Calculated properties

Calculations on Cs₂TlBr₃ in Immm with r2SCAN meta-GGA yield an atomic volume of 44.7 Å^3/atom.
With MEAM (force field), we obtain for CrCo₇ in P4/mmm (ε_biax = -3% in the (001) plane) an atomic volume of 10.8 Å^3/atom.
As measured, C2H3N (Cmc21) at ambient pressure has a volume of 10.74 Å³/atom (206 K, diffraction). Calculations on β-acetonitrile (C₂H₃N) (P = 2 GPa) with r2SCAN+D4 yield an atomic volume of 8.5 Å^3/atom.
Calculations on Cd2InVAs4 in I-4 (+1.5% biaxial strain in the (001) plane) with DFT (PBEsol) yield an atomic volume of 26.0 Å^3/atom.
With r2SCAN meta-GGA, we obtain for Ca₂N₂Br in C2/c (ε_biax = -1% in the (010) plane) an atomic volume of 17.9 Å^3/atom.
Calculations on ZnIn₄P₄Se in R3m with DFT (PBEsol) yield an atomic volume of 24.9 Å^3/atom.
Calculations on Al₂AgAuO₄ in P6̄m2 with r2SCAN meta-GGA yield an atomic volume of 11.1 Å^3/atom.
With PET-MAD-S 1.6+D3(BJ) (machine-learned potential), we obtain for ordered Mg₀.₈Zn₀.₂S₀.₂Se₀.₈ in P1 (-2% [001] uniaxial strain) an atomic volume of 24.3 Å^3/atom.